In experiments on NaI (Fm-3m), the volume is 33.90 Å³/atom (diffraction). r2SCAN meta-GGA predicts that NaI in Fm-3m has a cell volume per atom of 33.7 Å3/atom.

rev-vdW-DF2 predicts that PdPtTe3 in #166 has an E_f of -0.36 eV per atom.

r2SCAN+rVV10 predicts that LiAgAs2Te4 in #12 has a cell volume per atom of 26.0 Å3/atom.

r2SCAN meta-GGA predicts that BaY2Si3O10 in #123 has an E_f of -3.19 eV per atom.

r2SCAN meta-GGA predicts that NaPdGe in P4/nmm has a cell volume per atom of 20.8 Å3/atom.

r2SCAN+rVV10 predicts that KBa2NH2 in #164 has a magnetic moment of 0.00 Bohr magnetons per atom.

r2SCAN, of the electrons alone, at long wavelengths gives AgScSe2 in #164 a n_max − n_min of 0.035 and a refraction index of 3.236.

HSE06, of the electrons alone, at long wavelengths gives Tl2CO3 in #12 a n_max − n_min of 0.155 and a refraction index of 1.850.

HSE06+D3 gives (NO)(ClF2) in #11 a cell volume per atom of 16.3 Å3/atom.

r2SCAN meta-GGA gives Sc2Cr3Si4 in #62 a maximum local moment m_max of 2.20 μ_B, a saturation magnetic polarisation Js of 0.00 T and an absolute spin polarisation at the Fermi level of 0.0 %.

r2SCAN, of the electrons alone predicts that Sr2NF in #166 has a n_max − n_min of 0.171 and a refraction index of 2.072.

G₀W₀@r2SCAN gives SrGa2I4 in #139 (start: r²SCAN) a smallest direct energy gap from single-shot GW with r²SCAN orbitals and eigenvalues of 2.62 eV and an Eg,dir − Eg (G0W0 on r2SCAN) of 0.00 eV.